CoNbVO6 (P1) was studied in r2SCAN meta-GGA (remark: doubtful: it includes the strain energy of another functional's geometry), where its formation energy equals -2.4 eV/atom.
Within r2SCAN meta-GGA, ordered Mg<sub>0.2</sub>Hg<sub>0.4</sub>Zn<sub>0.4</sub>O (R3m) is found to have a volume per atom of 14 Å3/atom.
Within revTPSS, Ge<sub>2</sub>HfSn (P3m1) (remark: doubtful: it includes the strain energy of another functional's geometry) is found to have a formation energy of 0.3 eV/atom.
Within DFT (PBEsol), TiPt2Ag (I4/mmm) is found to have a K<sub>0</sub> of 220 GPa.
Within r2SCAN meta-GGA, B<sub>2</sub>LuO<sub>6</sub>Sc (R-3) (cell parameters taken from LuAlB<sub>2</sub>O<sub>6</sub>) is found to have a wavenumber of the lowest-lying optical phonon at the Brillouin zone centre (negative if imaginary) of 41.63 cm-1, an average ε<sub>∞</sub> of 3.515, a mean long-wavelength refractive index of 1.875 and a n<sub>e</sub> − n<sub>o</sub> of -0.077.
La<sub>4</sub>O<sub>12</sub>Si<sub>2</sub>Y (Cm) was studied in DFT (PBEsol), where its K<sub>0</sub> equals 150 GPa.
Within HSEsol, EuInZn<sub>3</sub> (I4mm) is found to have a volume per atom of 21 Å3/atom.
AgCuV₃ (Cmcm, no. 63) was studied in r2SCAN+SOC, where its formation energy equals 0.1 eV/atom.
CsI<sub>2</sub> (C2/m) was studied in MACE-MPA-0+D3(BJ) (machine-learned potential) (remark: without LO-TO splitting), where its highest optical phonon frequency at Γ equals 173 cm-1.
CdZn5O6 (C222) was studied in PET-OMAD-S (machine-learned potential), where its volume per atom equals 12 Å3/atom.
Ag<sub>2</sub>HgS<sub>2</sub>Se<sub>2</sub>Sn (C2) was studied in r2SCAN+D3(BJ), where its volume per atom equals 26 Å3/atom.
ordered Pd<sub>2</sub>In<sub>0.5</sub>Ga<sub>0.5</sub>Al<sub>2</sub> (C2/m) was studied in PET-OMat-S (machine-learned potential), where its aggregate shear-wave velocity V<sub>S</sub> equals 2.602 km s⁻¹ and its θ<sub>D</sub>^el equals 335.8 K.
Within SevenNet-0 (machine-learned potential), Al<sub>2</sub>AuTi (P4/mmm) is found to have a formation energy of -0.5 eV/atom.
AgCu<sub>5</sub> (Pmmm) was studied in WC (remark: doubtful: it includes the strain energy of another functional's geometry), where its formation energy equals 0.1 eV/atom.
AsIn<sub>4</sub>N<sub>2</sub>P (Cm) was studied in AM05 (remark: doubtful: it includes the strain energy of another functional's geometry), where its E<sub>mix</sub> (ref. In<sub>4</sub>N<sub>3</sub>P and In<sub>4</sub>As<sub>3</sub>P, both Cm) equals 87.92 meV atom⁻¹.
zinc-blende AlAs (F-43m) (+0.75% biaxial strain in the (001) plane) was studied in PET-OMat-S (machine-learned potential), where its elastic strain energy equals 0.821 meV atom⁻¹ and its ⟨σ<sub>∥</sub>⟩ (tension positive) equals 0.764 GPa.
Within r2SCAN meta-GGA, AuMg<sub>3</sub>Pt<sub>2</sub> (P4/mmm) ((110)-plane biaxial strain: +1.5%, cell clamped out of plane) is found to have a density of states N(E) averaged over approximately E<sub>F</sub> ± 0.2 eV of 0.241 states/eV per atom, an elastic strain energy of 5.608 meV atom⁻¹ and a ⟨σ<sub>∥</sub>⟩ (tension positive) of 3.575 GPa.
ordered Ge<sub>0.5</sub>Si<sub>5.5</sub>C (R3m) (ε_[0001] = -1.6%, uniaxial) was studied in HSE06 hybrid DFT, where its density of states N(E) averaged over approximately E<sub>F</sub> ± 0.4 eV equals 0.033 states/eV per atom, its elastic strain energy equals 3.460 meV atom⁻¹ and its uniaxial stress (+ tensile, − compressive) equals -3.994 GPa.
Within HSE06+BSE, KAgSnF6 (P312) is found to have a lowest direct exciton binding energy of 2.668 eV.
CsIO<sub>6</sub>Pt (P312) was studied in DFT-LDA, where its volume per atom equals 17 Å3/atom.
Within WC, γ′-Ni3Al (Pm-3m) (+3.6% biaxial strain in the (110) plane) (remark: doubtful: the smearing may have much effect on the result) is found to have a spin polarization ratio near the Fermi energy of -37.29 % and a largest atomic spin magnetic moment of 0.244 Bohr magnetons. In the lab, unstrained Ni3Al (cubic Cu3Au type (L1_2), Pm-3m) shows an ordered moment of 0.075 μB (for Ni, magnetisation).
Within HSE06 hybrid DFT, As<sub>3</sub>BaW (C2/m) is found to have a density of states N(E) averaged over approximately E<sub>F</sub> ± 0.2 eV of 0.266 states/eV per atom.
ordered ScAl<sub>0.5</sub>In<sub>0.5</sub>O<sub>3</sub> (P2<sub>1</sub>/c) was studied in SevenNet-0+D3(BJ) (machine-learned potential) (remark: doubtful: the cell and its end members may not have kept one structure), where its E<sub>mix</sub> (ref. ScAlO<sub>3</sub> and ScInO<sub>3</sub>, both Pnma) equals 20.18 meV atom⁻¹.
Within r2SCAN meta-GGA, C<sub>3</sub>Ti<sub>5</sub>V (P31m) is found to have a volume per atom of 13 Å3/atom.
Within DFT (PBEsol), Al<sub>6</sub>CuTa (P4/mmm) (cell parameters taken from TiTaAl<sub>6</sub>) is found to have a density of states N(E) averaged over approximately E<sub>F</sub> ± 0.2 eV of 0.513 states/eV per atom.
MgBi2 (I4122) was studied in PET-OMAD-S (machine-learned potential) (remark: without LO-TO splitting), where its highest optical phonon frequency at Γ equals 234 cm-1.
Within HSE12, CaIr<sub>2</sub>Ti (P4/mmm) (remark: doubtful) is found to have an average v<sub>F</sub> of 7.429 10⁵ m/s.
Within HSE06 hybrid DFT, Al<sub>4</sub>Ni<sub>3</sub>Pt (Cmmm) is found to have a density of states N(E) averaged over approximately E<sub>F</sub> ± 0.2 eV of 0.281 states/eV per atom, a G<sub>VRH</sub> of 50.40 GPa, a Young's modulus (Voigt–Reuss–Hill average) of 138.1 GPa, a Voigt-Reuss-Hill Poisson ratio ν<sub>VRH</sub> of 0.370, a speed of sound (longitudinal, polycrystalline) of 5.527 km s⁻¹ and an aggregate shear-wave velocity V<sub>S</sub> of 2.510 km s⁻¹.
W2Ag2CuAl3 (P4mm) was studied in PET-MAD-S 1.6 (machine-learned potential) (remark: without LO-TO splitting), where its highest optical phonon frequency at Γ equals 389 cm-1.
Within r2SCAN-L, moncheite (platinum ditelluride) (ε_[11-20] = -0.5%, uniaxial) is found to have a density of states N(E) averaged over approximately E<sub>F</sub> ± 0.2 eV of 0.393 states/eV per atom, an average v<sub>F</sub> of 4.732 10⁵ m/s, an elastic strain energy of 0.181 meV atom⁻¹ and a uniaxial stress (+ tensile, − compressive) of -0.469 GPa.
Within DFT (PBEsol), ordered SrZn<sub>2</sub>In<sub>0.5</sub>Ga<sub>0.5</sub>Ge (Amm2) (remark: without LO-TO splitting) is found to have a highest optical phonon frequency at Γ of 230 cm-1.
Within DFT (PBEsol), Al<sub>2</sub>As<sub>6</sub>Ga<sub>5</sub>Sb (R3m) is found to have a calculated bandgap of 0.0 eV.